Task: estimate the AM05 result for TiPtGe in P-6m2, #187 (remark: doubtful).
Answer: Fermi-surface average of v_F 2.643 10⁵ m/s

Task: estimate the r2SCAN+SOC result for In4BAs4Sb in R3m, #160 (at 3 GPa).
Answer: average volume per atom 26 Å^3/atom

Q: What does DFT (r2SCAN) give for MgLaCuAu in R3m, #160 (on the lattice of MgLaPtAu)?
A: The electronic DOS in a window of about ±0.2 eV centered on the Fermi energy is 0.631 states/eV per atom, the Fermi-surface average of v_F is 5.094 10⁵ m/s, the ħω_p (directional average) is 4.859 eV, the intraband plasma energy for polarisation parallel to the basal plane is 5.507 eV, the ω_p ∥ c is 3.189 eV and the ⟨ρλ⟩ (orientational average) is 12.34 10⁻¹⁶ Ω m².

Q: What does DFT-LDA give for Rb2CaMgBi2 in P-4m2?
A: The E_f is -0.7 eV per atom.

Task: estimate the DFT (PBEsol) result for Bi2PbSnO6 in R-3, #148.
Answer: elastic stiffness constant C33 104.2 GPa, elastic stiffness constant C44 33.01 GPa, ν_VRH 0.291, longitudinal wave speed c_L in a polycrystal 3.655 km/s, transverse elastic wave velocity in the polycrystal 1.983 km/s and Debye temperature from elastic constants 260.1 K

Q: What does WC give for Rb2Li2SSe in P4mm, #99?
A: The average volume per atom is 25 Å^3/atom.

Task: estimate the DFT (PBEsol) result for ordered Zr2.5Ti0.5Sn in I4/mmm, #139 (+4.5% shear strain between [001] and [110]).
Answer: electronic DOS in a window of about ±0.2 eV centered on the Fermi energy 1.240 states/eV per atom, strain-induced change in total energy 9.857 meV atom⁻¹ and shear component of the stress tensor 3.332 GPa

Task: estimate the rev-vdW-DF2 result for ZrAg5 in P4/mmm.
Answer: theoretical E_gap 0.0 eV

Q: What does hybrid DFT (HSE06) give for stannite Cu2HgSnS4?
A: The average volume per atom is 22 Å^3/atom.

Task: estimate the DFT (r2SCAN) result for ZrFe4Au in F-43m (-1.5% biaxial strain in the (001) plane).
Answer: mass density 10.17 g/cm3, ⟨d_NN⟩ 2.562 Å, shortest Au nearest-neighbour distance 2.857 Å, maximum distance from Au to its first-shell neighbors 3.005 Å and lattice strain Δd/d_0 of the (001) planes 1.457 %

Task: estimate the DFT (PBEsol) result for alpha-cristobalite GeO2 in P41212 (+2% biaxial strain in the (110) plane).
Answer: low-frequency dielectric constant 6
In the lab, unstrained GeO2 (phase not stated) shows a static permittivity of 7.44 (in the basal plane, 298 K, infrared).

Task: estimate the GFN1-xTB (tight binding) result for wurtzite GaP in P63mc, #186 (-1.5% biaxial strain in the (10-10) plane).
Answer: strain-induced change in total energy 4.660 meV atom⁻¹ and direction-averaged in-plane stress σ_ip (positive for tension) -2.250 GPa

Task: estimate the DFT (PBEsol) result for Ba2SrZn in P4mm.
Answer: electronic DOS in a window of about ±0.2 eV centered on the Fermi energy 1.255 states/eV per atom, Fermi-surface average of v_F 3.060 10⁵ m/s, Hill-averaged shear modulus G_H 10.19 GPa, Young's modulus (Voigt–Reuss–Hill average) 24.54 GPa, elastic stiffness constant C11 34.12 GPa and elastic stiffness constant C12 4.01 GPa

Q: What does DFT (PBEsol) give for KTaO3 in Cmmm?
A: The B_0 is 142 GPa.
Measurements on KTaO3 (Pm-3m) find a bulk modulus of 230 GPa.

Q: What does hybrid DFT (HSE06) give for AgAlS2 in P3m1, #156?
A: The theoretical E_gap is 2.9 eV.
Measurements on AgAlS2 (I-42d) find a band gap of 3.13 eV (single crystal, room-temperature gap).

Task: estimate the hybrid DFT (HSE06) result for ZrNb3C3 in R3m, #160 (at 1.5 GPa).
Answer: theoretical E_gap 0.0 eV

Task: estimate the DFT-LDA result for TiNbAu in P4/nmm, #129 (at 16 GPa).
Answer: electronic DOS in a window of about ±0.2 eV centered on the Fermi energy 0.840 states/eV per atom

Q: What does DFT (r2SCAN) give for Al2PAsO8 in Cmmm, #65 (on the lattice of Al2PSbO8)?
A: The low-frequency dielectric constant is 15.

Q: What does HSEsol give for SeS in P1, #1 (-1.5% biaxial strain in the (010) plane)?
A: The theoretical smallest valence-to-conduction band gap at the same k-point is 2.901 eV.

Q: What does hybrid DFT (HSE06) give for LaTi2SnC in P4/mmm, #123 (remark: doubtful: the cells may be in different spin or electronic states, so their differences needn't come from the stated change)?
A: The electronic DOS in a window of about ±0.2 eV centered on the Fermi energy is 0.366 states/eV per atom.

Task: estimate the hybrid DFT (HSE06) result for ZrPdGeSi in Pmn21.
Answer: average volume per atom 16 Å^3/atom

Q: What does GFN1-xTB (tight binding) give for ordered Ge0.125Si0.875 in Cm, #8 (-0.8% biaxial strain in the (001) plane)?
A: The lowest zone-center optical phonon frequency (negative if imaginary) is 79.57 cm^-1.

Task: estimate the hybrid DFT (HSE06) result for HfZrCu in P4/nmm.
Answer: theoretical E_gap 0.0 eV

Q: What does DFT (r2SCAN) give for InAl5AsSb5 in P3m1, #156 (at 6 GPa)?
A: The lowest zone-center optical phonon frequency (negative if imaginary) is 29.59 cm^-1.

Task: estimate the vdW-DF3-opt1 result for MgScRh in P-62m, #189.
Answer: theoretical E_gap 0.0 eV

Q: What does Stillinger-Weber (force field) give for ordered Cd0.75Hg0.25Se in R3m, #160?
A: The average volume per atom is 28 Å^3/atom.

Q: What does MACE-MPA-0 (machine-learned potential) give for Hf2In2N in R-3m (remark: without LO-TO splitting)?
A: The highest Γ-point phonon frequency is 376 cm^-1.

Q: What does evGW@r2SCAN give for Mg2ZnO3 in P-6m2, #187 (-1% biaxial strain in the (0001) plane)?
A: The theoretical smallest valence-to-conduction band gap at the same k-point is 5.520 eV.

Task: estimate the HISS result for W2TiSiC4 in P3m1, #156 (-1% biaxial strain in the (0001) plane).
Answer: theoretical E_gap 0.0 eV

Q: What does SevenNet-l3i5 (machine-learned potential) give for FeNiP in P-62m, #189?
A: The lowest zone-center optical phonon frequency (negative if imaginary) is 59.20 cm^-1.

Q: What does DFT (PBEsol) give for GaSiCN in P3m1?
A: The theoretical E_gap is 2.9 eV.

Q: What does HISS give for W2Ta3 in C2/m, #12?
A: The theoretical E_gap is 0.0 eV.